Calculations on SnCoLa2 (space group R3m) with DFT (PBEsol) yield an average DOS within approximately ±0.2 eV of the Fermi level of 0.901 states/eV per atom and a ⟨v_F⟩ of 2.441 10⁵ m/s.
Calculations on Mo5Ge2Si3 (space group P4/mmm) with MVS yield an average DOS within approximately ±0.2 eV of the Fermi level of 0.954 states/eV per atom.
Calculations on CuAl5 (space group P4/mmm) with r2SCAN+rVV10 (remark: doubtful) yield an average DOS within approximately ±0.2 eV of the Fermi level of 0.313 states/eV per atom.
Calculations on InCu4Mn (space group F-43m) (+3% uniaxial strain along [110], other dimensions held) with DFT-LDA yield an average DOS within approximately ±0.2 eV of the Fermi level of 0.316 states/eV per atom, a near-E_F spin polarization of 33.90 % and a maximum spin magnetic moment on a single atom of 3.740 μ_B. Experiment gives unstrained InCu4Mn (P63mc) an ordered moment of 4.5 μB (for Mn, at 22 K, by neutron diffraction).
With DFT (PBEsol), we obtain for MoRuSi (space group I4mm) an average DOS within approximately ±0.2 eV of the Fermi level of 0.588 states/eV per atom, a ⟨v_F⟩ of 3.835 10⁵ m/s, a Hill shear modulus of 127.0 GPa, an E_VRH of 330.4 GPa, a C11 of 442.4 GPa and a C12 of 193.1 GPa.
With HSE06 hybrid DFT, we obtain for Co2ZrP2 (space group P-3m1) (at 1.5 GPa) an average DOS within approximately ±0.2 eV of the Fermi level of 0.459 states/eV per atom.
With N12, we obtain for GaCoFeV (space group F-43m) (+1.6% biaxial strain in the (001) plane) an average DOS within approximately ±0.2 eV of the Fermi level of 0.810 states/eV per atom, a ⟨v_F⟩ of 1.394 10⁵ m/s, a near-E_F spin polarization of 79.31 %, a maximum spin magnetic moment on a single atom of 0.526 μ_B, a total energy per atom referenced to zero strain of 3.273 meV per atom and an average in-plane stress (σ_xx + σ_yy)/2 (tensile > 0) of 3.316 GPa.
With DFT-LDA, we obtain for Ti2WNbSi4 (space group Pmm2) an average DOS within approximately ±0.2 eV of the Fermi level of 0.546 states/eV per atom.
With r2SCAN+SOC, we obtain for Cu2Pt2Ba (space group I4/mmm) an average DOS within approximately ±0.2 eV of the Fermi level of 0.395 states/eV per atom.
With DFT (PBEsol), we obtain for Mn2YO6 (space group P-31m) an average DOS within approximately ±0.2 eV of the Fermi level of 0.542 states/eV per atom, a near-E_F spin polarization of 100 %, a Hill shear modulus of 67.61 GPa, an E_VRH of 179.5 GPa, a C11 of 305.2 GPa and a C12 of 147.6 GPa.
With SCAN, we obtain for Ta2SiB (space group P6_3/mmc) an average DOS within approximately ±0.2 eV of the Fermi level of 0.409 states/eV per atom.
Calculations on GaZr2N (space group R3m) with r2SCAN meta-GGA yield an average DOS within approximately ±0.2 eV of the Fermi level of 0.377 states/eV per atom, a ⟨v_F⟩ of 4.761 10⁵ m/s, a ħω_p (directional average) of 3.940 eV, an in-plane Drude plasma frequency of 4.346 eV, a c-axis Drude plasma frequency of 2.966 eV and a direction-averaged resistivity scaling figure of merit (ρ_0λ) of 16.81 10⁻¹⁶ Ω m².
Calculations on TiTa2Si2C5 (space group P3m1) (-4.5% biaxial strain in the (11-20) plane) with DFT (PBEsol) yield an average DOS within approximately ±0.2 eV of the Fermi level of 0.244 states/eV per atom, a total energy per atom referenced to zero strain of 53.42 meV per atom and an average in-plane stress (σ_xx + σ_yy)/2 (tensile > 0) of -13.40 GPa.
With DFT (PBEsol), we obtain for Mo2TaTi (space group F-43m) an average DOS within approximately ±0.2 eV of the Fermi level of 1.066 states/eV per atom, a ⟨v_F⟩ of 5.323 10⁵ m/s, a Hill shear modulus of 67.72 GPa, an E_VRH of 184.1 GPa, a C11 of 330.4 GPa and a C12 of 161.1 GPa.
Calculations on Pd3PtW2 (space group Pmm2) with DFT-LDA yield an average DOS within approximately ±0.2 eV of the Fermi level of 0.572 states/eV per atom.
Calculations on NiLaO3 (space group Imma) (+2.25% shear strain between [010] and [001]) with r2SCAN meta-GGA yield an average DOS within approximately ±0.2 eV of the Fermi level of 0.289 states/eV per atom, a total energy per atom referenced to zero strain of 1.628 meV per atom and a τ of 2.084 GPa.
Calculations on Zr2VIn3 (space group R-3m) with WC yield an average DOS within approximately ±0.2 eV of the Fermi level of 0.811 states/eV per atom, a near-E_F spin polarization of -1.17 % and a maximum spin magnetic moment on a single atom of 1.034 μ_B.
With DFT-LDA, we obtain for Hf2PdH2 (space group I4/mmm) an average DOS within approximately ±0.2 eV of the Fermi level of 0.573 states/eV per atom.
With rMS-RPBEl, we obtain for YTiPt (space group P4/nmm) (on the lattice of YScPt) an average DOS within approximately ±0.2 eV of the Fermi level of 1.083 states/eV per atom.
Calculations on NiTa2 (space group P4/nmm) with vdW-DF-cx yield an average DOS within approximately ±0.2 eV of the Fermi level of 0.911 states/eV per atom.
With DFT-LDA, we obtain for Al4RhRu3 (space group Cmmm) an average DOS within approximately ±0.2 eV of the Fermi level of 0.657 states/eV per atom.
Calculations on NdInOSe2 (space group P4/nmm) (at 1.5 GPa) with PBEsol+SOC yield an average DOS within approximately ±0.2 eV of the Fermi level of 1.198 states/eV per atom, a maximum spin magnetic moment on a single atom of 2.740 μ_B and a maximum on-site orbital magnetic moment (absolute value) of 2.146 μ_B.
Calculations on IrCoGe2 (space group Pmn2_1) (+2% uniaxial strain along [010]) with HSE06 hybrid DFT (remark: doubtful: it relaxed to a cell whose proportions differ from the given one's by over 8%) yield an average DOS within approximately ±0.2 eV of the Fermi level of 0.164 states/eV per atom, a total energy per atom referenced to zero strain of 3.938 meV per atom and a uniaxial tensile stress (negative in compression) of 4.712 GPa.
Calculations on Ti3S2Se2Te2 (space group P3m1) with BEEF-vdW yield an average DOS within approximately ±0.2 eV of the Fermi level of 0.424 states/eV per atom.